Nb₄C₂SeSTe₂ (Cm, no. 8) ((100)-plane biaxial strain: +1%) was studied in r²SCAN+D3(BJ) (remark: doubtful), where its density of states within about 0.2 eV of the Fermi level equals 0.175 states/eV per atom.

Within DFT (r2SCAN), stannite-type CdCu<sub>2</sub>SnTe<sub>4</sub> is found to have a lattice constant a of 6.253 Å, a lattice constant c of 12.37 Å, a density of 5.962 g/cm³, a mean distance to the nearest neighbour of 2.644 Å, a shortest distance from Te to its first shell of neighbours of 2.585 Å and a longest distance from Te to its first shell of neighbours of 2.839 Å. Experimentally, it has a = 6.198, c = 12.256 Å (powder) and a density of 6.1318 g/cm³ (tetragonal, calculated from lattice parameters, X-ray diffraction).